Simulation summary

At the r2SCAN+D3(BJ) level, orthorhombic AgNCO in Cmcm, no. 63 (ε_biax = -2% in the (100) plane) shows a lattice constant a of 3.927 Å, a lattice constant b of 10.70 Å, a lattice constant c of 5.706 Å, a density of 4.151 g/cm³, a mean distance to the nearest neighbour of 1.433 Å and a shortest distance from O to its first shell of neighbours of 1.230 Å. In the lab, AgNCO (Cmcm) shows a = 3.88, b = 10.752, c = 5.804 Å (crystal structure redetermination, on the paper's own axes). In the lab, unstrained AgNCO (orthorhombic, Cmcm) shows a density of 4.107 g/cm³ (single crystal, X-ray density, X-ray diffraction).
At the HSE06 hybrid DFT level, Cs2GeCl4Br2 in I4/mmm shows a lattice constant a of 7.624 Å, a lattice constant c of 10.47 Å, a density of 3.493 g/cm³ and a mean distance to the nearest neighbour of 2.674 Å.
According to HSE06 hybrid DFT, Na2YAgI5Br in P1 has a lattice constant a of 7.800 Å, a lattice constant b of 7.821 Å, a lattice constant c of 8.512 Å, a density of 4.075 g/cm³ and a mean distance to the nearest neighbour of 2.850 Å.
At the r2SCAN meta-GGA level, tetragonal CdZnSn2Sb4 in I-4, no. 82 shows a lattice constant a of 6.430 Å, a lattice constant c of 12.86 Å, a density of 5.636 g/cm³ and a mean distance to the nearest neighbour of 2.723 Å.
At the HSE06 hybrid DFT level, kesterite-type CZTS shows a lattice constant a of 5.454 Å, a lattice constant c of 10.88 Å, a density of 4.512 g/cm³, a mean distance to the nearest neighbour of 2.345 Å and a mean distance from Cu to its 4 nearest neighbours of 2.334 Å. In the lab, it shows a = 5.435 Å (tetragonal) and a density of 4.6 g/cm³ (kesterite, X-ray density from cell and atomic weights, approximate).
At the r2SCAN meta-GGA level, hexagonal YNiZn4 in P-6m2, no. 187 shows a lattice constant a of 5.128 Å, a lattice constant c of 4.150 Å, a density of 7.188 g/cm³ and a mean distance to the nearest neighbour of 2.598 Å.
According to r2SCAN meta-GGA, A-lanthanum oxide (under uniaxial strain of -0.75% in the [1-100] direction) has a lattice constant a of 3.918 Å, a lattice constant c of 6.138 Å, a density of 6.591 g/cm³, a mean distance to the nearest neighbour of 2.430 Å, a shortest distance from O to its first shell of neighbours of 2.363 Å and a longest distance from O to its first shell of neighbours of 2.741 Å. Experimentally, unstrained La2O3 (P-3m1) has a density of 6.51 g/cm³ (approximate). Experimentally, unstrained La2O3 (hexagonal, P-3m1) has a = 3.94, c = 6.13 Å.
According to r2SCAN meta-GGA, trigonal MgCdZnS3 in P3m1, no. 156 (ε_biax = -2.4% in the (0001) plane) has a lattice constant a of 3.882 Å, a lattice constant c of 10.02 Å, a density of 3.789 g/cm³, a mean distance to the nearest neighbour of 2.391 Å, a shortest distance from Cd to its first shell of neighbours of 2.497 Å and a longest distance from Cd to its first shell of neighbours of 2.522 Å.
According to r2SCAN+D3(BJ), SiF4 in I-43m (at 2 GPa) (remark: doubtful) has a lattice constant a of 5.083 Å and a change in volume of -11.40 %. In experiments on SiF4 (body-centred cubic, I-43m) at ambient pressure, a = 5.41 Å (X-ray powder diffraction).
At the HSE06 hybrid DFT level, orthorhombic In4P3Sb in Pmm2, no. 25 shows a lattice constant a of 4.283 Å, a lattice constant b of 8.582 Å, a lattice constant c of 6.046 Å, a density of 5.036 g/cm³, a mean distance to the nearest neighbour of 2.591 Å and a mean distance from In to its 4 nearest neighbours of 2.626 Å.
At the r2SCAN meta-GGA level, K2AuBr2Cl2 in Cmmm (-0.5% biaxial strain in the (001) plane) shows a lattice constant a of 9.808 Å, a lattice constant b of 10.73 Å, a lattice constant c of 4.177 Å, a density of 3.822 g/cm³, a mean distance to the nearest neighbour of 2.702 Å and a shortest distance from K to its first shell of neighbours of 3.231 Å.
At the GGA-PBEsol level, rhombohedral InGaAl2N4 in R3m, no. 160 shows a lattice constant a of 3.216 Å, a lattice constant c of 31.82 Å, a density of 5.146 g/cm³ and a mean distance to the nearest neighbour of 1.926 Å.
According to r2SCAN meta-GGA, rhombohedral GeSi8C in R3m, no. 160 has a lattice constant a of 3.728 Å, a lattice constant c of 45.93 Å, a density of 2.787 g/cm³, a mean distance to the nearest neighbour of 2.225 Å, a shortest distance from Si to its first shell of neighbours of 1.912 Å and a longest distance from Si to its first shell of neighbours of 2.389 Å.
At the r2SCAN meta-GGA level, RbLaSnBr6 in P312 (+2% biaxial strain in the (11-20) plane) shows a lattice constant a of 7.815 Å, a lattice constant c of 7.400 Å, a density of 3.566 g/cm³, a mean distance to the nearest neighbour of 3.017 Å, a shortest distance from Sn to its first shell of neighbours of 2.967 Å and a longest distance from Sn to its first shell of neighbours of 3.017 Å.
According to GGA-PBEsol, MnP-type vanadium monosulfide has a lattice constant a of 5.770 Å, a lattice constant b of 3.150 Å, a lattice constant c of 5.716 Å, a density of 5.306 g/cm³, a mean distance to the nearest neighbour of 2.304 Å and a shortest distance from S to its first shell of neighbours of 2.304 Å. In experiments on it, a = 5.854, b = 3.31, c = 5.825 Å (diffraction, on the paper's own axes). In experiments on VS (hexagonal, P63/mmc), the density is 4.89 g/cm³ (theoretical density).
At the r2SCAN+D3(BJ) level, AlSeH in P1 shows a lattice constant a of 3.739 Å, a lattice constant b of 3.740 Å, a density of 2.768 g/cm³, a mean distance to the nearest neighbour of 1.877 Å and a mean distance from Se to its 3 nearest neighbours of 2.443 Å.
According to r2SCAN meta-GGA, tetragonal BaWSe4 in I41/amd, no. 141 (ε_biax = -2% in the (001) plane) has a lattice constant a of 10.12 Å, a lattice constant c of 8.312 Å, a density of 4.976 g/cm³, a mean distance to the nearest neighbour of 2.470 Å, a shortest distance from Ba to its first shell of neighbours of 3.281 Å and a longest distance from Ba to its first shell of neighbours of 3.341 Å.
According to r2SCAN meta-GGA, tetragonal RbNaMg2As2 in P4mm, no. 99 has a lattice constant a of 4.472 Å, a lattice constant c of 8.081 Å, a density of 3.154 g/cm³ and a mean distance to the nearest neighbour of 2.917 Å.
At the r2SCAN meta-GGA level, monoclinic VTaGe4 in C2/m, no. 12 (at 10 GPa) shows a lattice constant a of 8.813 Å, a lattice constant b of 3.254 Å, a lattice constant c of 6.515 Å, a density of 9.992 g/cm³, a mean distance to the nearest neighbour of 2.635 Å and a shortest distance from Ge to its first shell of neighbours of 2.621 Å.
At the r2SCAN meta-GGA level, Hf2CrIn in Cmmm shows a lattice constant a of 4.696 Å, a lattice constant b of 4.697 Å, a lattice constant c of 6.881 Å, a density of 11.46 g/cm³, a mean distance to the nearest neighbour of 2.846 Å and a mean distance from Cr to its 8 nearest neighbours of 2.774 Å.
At the r2SCAN meta-GGA level, tetragonal Ca4SbTe2Cl in I4/mmm, no. 139 shows a lattice constant a of 6.266 Å, a lattice constant c of 12.74 Å, a density of 3.804 g/cm³ and a mean distance to the nearest neighbour of 3.109 Å.
At the r2SCAN+D3(BJ) level, monoclinic lithium fluorosulfonate (LiSO3F) in C2/m, no. 12 (ε_biax = +1.5% in the (001) plane) shows a lattice constant a of 8.568 Å, a lattice constant b of 7.587 Å, a lattice constant c of 4.653 Å, a density of 2.330 g/cm³, a mean distance to the nearest neighbour of 1.541 Å and a shortest distance from F to its first shell of neighbours of 1.572 Å. In experiments on LiSO3F (C2/m), a = 8.54, b = 7.62, c = 4.98 Å (crystal structure determination, on the paper's own axes).
At the r2SCAN meta-GGA level, monoclinic Sr2ZnCdO2Te2 in Cm, no. 8 shows a lattice constant a of 14.13 Å, a lattice constant b of 4.312 Å, a lattice constant c of 6.575 Å, a density of 5.314 g/cm³, a mean distance to the nearest neighbour of 2.309 Å and a β of the conventional cell of 92.55 °.
According to r2SCAN meta-GGA, delta-AuSn in P63/mmc (-0.5% uniaxial strain along [0001]) has a lattice constant a of 4.365 Å, a lattice constant c of 5.553 Å, a density of 11.44 g/cm³, a mean distance to the nearest neighbour of 2.827 Å, a shortest distance from Au to its first shell of neighbours of 2.777 Å and a longest distance from Au to its first shell of neighbours of 2.877 Å. Experimentally, unstrained AuSn (NiAs type, P63/mmc) has a = 4.31, c = 5.5 Å (composition may deviate from nominal) and a density of 11.6 g/cm³.
At the HSE06+D3 level, monoclinic AuPS2 in Pm, no. 6 (ε_biax = -1% in the (100) plane) shows a lattice constant a of 5.537 Å, a lattice constant b of 3.183 Å, a lattice constant c of 5.485 Å, a density of 5.347 g/cm³, a mean distance to the nearest neighbour of 2.097 Å and a shortest distance from P to its first shell of neighbours of 1.991 Å.
At the r2SCAN meta-GGA level, monoclinic Sr4Te2BrCl3 in Cm, no. 8 shows a lattice constant a of 18.39 Å, a lattice constant b of 4.825 Å, a lattice constant c of 8.365 Å, a density of 3.977 g/cm³, a mean distance to the nearest neighbour of 3.055 Å and a β of the conventional cell of 117.0 °.
According to r2SCAN meta-GGA, monoclinic Ir2SbAsSe2 in P21, no. 4 (under uniaxial strain of -1.5% in the [001] direction) has a lattice constant a of 6.123 Å, a lattice constant b of 6.123 Å, a lattice constant c of 6.022 Å, a density of 10.87 g/cm³, a mean distance to the nearest neighbour of 2.497 Å and a shortest distance from Sb to its first shell of neighbours of 2.562 Å.
According to r2SCAN meta-GGA, hexagonal barium bromide has a lattice constant a of 8.543 Å, a lattice constant c of 4.882 Å, a density of 4.797 g/cm³, a mean distance to the nearest neighbour of 3.322 Å and a mean distance from Br to its 4 nearest neighbours of 3.397 Å. Experimentally, BaBr2 (orthorhombic, Pnma) has a density of 4.78 g/cm³.
According to r2SCAN meta-GGA, tetragonal Fe7CoN2 in I4/mmm, no. 139 (remark: doubtful: two programs disagree under PBEsol) has a lattice constant a of 5.404 Å.
At the r2SCAN meta-GGA level, CsCl-type RuSi in Pm-3m shows a lattice constant a of 2.916 Å, a density of 8.646 g/cm³, a mean distance to the nearest neighbour of 2.526 Å and a mean distance from Ru to its 8 nearest neighbours of 2.526 Å. When it is measured, a = 2.909 Å (CsCl type) and the density is 8.5 g/cm³ (β, B2).
At the r2SCAN+D3(BJ) level, W2SnS3Se3 in Cm shows a lattice constant a of 17.96 Å, a lattice constant b of 3.349 Å, a lattice constant c of 6.625 Å, a density of 7.202 g/cm³, a mean distance to the nearest neighbour of 2.492 Å and a β of the conventional cell of 108.5 °.
At the r2SCAN meta-GGA level, tetragonal Cu3BiS4 in I-42m, no. 121 shows a lattice constant a of 5.470 Å, a lattice constant c of 10.80 Å, a density of 5.424 g/cm³, a mean distance to the nearest neighbour of 2.321 Å and a mean distance from Cu to its 4 nearest neighbours of 2.284 Å.